crystal & space group & system & method & remark & result & measured \\
\hline
InAl5N4As2 & R3 & +2.4% biaxial strain in the (0001) plane, other dimensions held & PBEsol & - & lowest optical phonon at the zone centre (negative if imaginary) 84.60 cm⁻¹; mean electronic relative permittivity 7.385; long-wavelength refractive index (mean over directions) 2.718 & - \\
Bi$_{2}$CaO$_{6}$Zr & R-3 & - & HSE06 & - & theoretical smallest direct gap 3.791 eV & - \\
Br$_{4}$CaTl$_{2}$ & C2/m & - & HSE06 & - & formation energy -1.53 eV/atom & - \\
F$_{4}$Si & I-43m & at 2 GPa & DD-r2SCANH & - & theoretical smallest direct gap 16.01 eV & - \\
Cu$_{4}$IrMg$_{2}$Pt & I4/mmm & - & r2SCAN & - & lowest optical phonon at the zone centre (negative if imaginary) 68.51 cm⁻¹ & - \\
YCuMnGe2 & I-4m2 & +1.5% uniaxial strain along [110], other dimensions held & r2SCAN & - & lowest optical phonon at the zone centre (negative if imaginary) 87.20 cm⁻¹ & - \\
Ti3Ir2ZnGa2Al & Amm2 & - & HSE06 & - & volume 15.0 Å³/atom & - \\
Cu2STe & P-4m2 & +0.8% biaxial strain in the (100) plane & LDA & - & theoretical band gap 0.00 eV & - \\
Cs$_{2}$Mg$_{2}$O$_{7}$Si$_{2}$ & P-31m & - & G0W0+BSE & - & refractive index at 589 nm with excitons 1.824 & - \\
Pt$_{2}$S$_{2}$Se$_{4}$W & P3m1 & - & rVV10 & - & shear modulus (Hill average) 25.81 GPa; Young's modulus (Hill average) 65.34 GPa; elastic constant C11 139.1 GPa; elastic constant C12 45.07 GPa; elastic constant C13 27.93 GPa; elastic constant C33 36.65 GPa & - \\
AuTaTi$_{2}$ & Ama2 & same cell size and shape as Ti$_{2}$VAu & BEEF-vdW & doubtful: the average over energy may be far from the value at the Fermi level itself, and can even change the other way & density of states within about 0.2 eV of the Fermi level 0.685 states/eV per atom & - \\
MoNi & P4/mmm & - & r2SCAN+rVV10 & - & resistivity times mean free path, ρλ (in the basal plane) 4.947 10⁻¹⁶ Ω m²; resistivity times mean free path, ρλ (along c) 7.869 10⁻¹⁶ Ω m² & - \\
MgGa2Se2Te2 & C2 & +2% biaxial strain in the (100) plane & r2SCAN+D3(BJ) & - & static dielectric constant 9.6 & - \\
InOs$_{2}$Ta & Fm-3m & - & HSE06 & - & volume 16.0 Å³/atom & - \\
LaO$_{3}$Sc & C2/c & - & PBEsol & - & volume 13.1 Å³/atom & LaO3Sc (Pnma): volume 13.31 Å³/atom (diffraction) \\
Ag3InAl2Se6 & I-4 & - & MACE-MPA-0 (machine-learned potential) & - & shear modulus (Hill average) 14.51 GPa; Young's modulus (Hill average) 39.46 GPa; elastic constant C11 63.11 GPa; elastic constant C12 42.37 GPa; elastic constant C13 40.53 GPa; elastic constant C33 52.87 GPa & - \\
Al$_{3}$NiW$_{2}$ & R-3m & -4.5% [0001] uniaxial strain & r2SCAN & - & lattice constant a 5.047 Å; lattice constant c 10.84 Å; density 10.57 g/cm³; mean distance to the nearest neighbour 2.426 Å; shortest distance from Ni to its first shell of neighbours 2.321 Å; longest distance from Ni to its first shell of neighbours 2.321 Å & - \\
F$_{6}$MnPb & R-3m & - & PBEsol & - & electron effective mass 0.81 m_e & - \\
Br$_{3}$InMg & Pm-3m & - & GAM & - & theoretical band gap 2.66 eV & - \\
GeO$_{4}$Ti & I-4m2 & -2.4% (110) biaxial strain & PBEsol+U & - & volume 10.8 Å³/atom & - \\
TiAl3-type Pd3In & I4/mmm & +2% biaxial strain in the (110) plane & HSE06 & - & lowest optical phonon at the zone centre (negative if imaginary) 124.9 cm⁻¹ & - \\
Cd$_{2}$Pd & P-3m1 & - & revTPSS & doubtful: it includes the strain energy of another functional's geometry & formation energy -0.17 eV/atom & - \\
GaAl4P5 & I-4 & +1% biaxial strain in the (110) plane & DD-PBE0 & - & theoretical smallest direct gap 2.684 eV & - \\
AuInTe4 & C2/m & +3% biaxial strain in the (001) plane & PBEsol & - & longest distance from In to its first shell of neighbours 2.997 Å; strain normal to the (001) plane -2.212 % & - \\